We ran PBEsol on InAl3P2As2 in R3m and found that its unit-cell parameter a is 4.015 Å, its lattice parameter c is 78.61 Å, its volumetric mass density is 3.699 g/cm^3, its average distance from each atom to its closest neighbor is 2.416 Å, its shortest center-to-vertex distance in the In coordination polyhedron is 2.500 Å and its longest In bond length in the first coordination shell is 2.626 Å.
When intermetallic AuNiSnBi in P3m1 is calculated with PBEsol (remark: doubtful), the mean magnitude of the group velocity on the Fermi surface is 7.382 10⁵ m/s.
We ran PBE on Cu2O (cuprous oxide) in Pn-3m (+2.4% (110) biaxial strain) (remark: doubtful: the gap is so narrow that the bands may be inverted) and found that its mh* (harmonic average over directions) is 0.412 m_e. In the lab, unstrained Cu2O (cuprite, Pn-3m) shows a hole mass of 0.58 m_e.
We ran PBE+D3(BJ) on WMoSe2Te2 in P-6m2 (+1.2% (0001) biaxial strain) and found that its calculated lowest direct band-gap energy E_dir is 0.756 eV.
When intermetallic CoAgCu in Imm2 is calculated with SevenNet-0 (machine-learned potential), the volume per atom is 13.8 Å^3/atom.
We ran r2SCAN on NaYAsBr in P4/mmm and found that its volume per atom is 25.2 Å^3/atom.
We ran r2SCAN+rVV10 on intermetallic TiMoCoAl in Pmmm (-3% (010) biaxial strain) and found that its volume per atom is 13.3 Å^3/atom.
When Hf3Zr4N7 (hafnium zirconium nitride) in Immm is calculated with r2SCAN, the volume per atom is 11.8 Å^3/atom.
We ran SevenNet-l3i5 (machine-learned potential) on W2GeSi3 in Pm (+1.5% uniaxial strain along [001]) and found that its E_strain is 2.609 meV per atom and its axial stress under uniaxial loading (tensile positive) is 3.826 GPa.
When intermetallic WFe2Al in Fm-3m is calculated with PBE (remark: not the ground state), the ΔEf is -0.20 eV per atom.
When Bi4AsO4Br in C2/m (-1% (001) biaxial strain) is calculated with PBE, the E_strain is 1.749 meV per atom and the average in-plane normal stress (+ tensile, − compressive) is -1.245 GPa.
When In2PBr in Pmn2_1 (+3% strain applied along the [100] axis) is calculated with PBE+D3(BJ), the longest Br bond length in the first coordination shell is 2.775 Å and the average lateral strain is -0.919 %.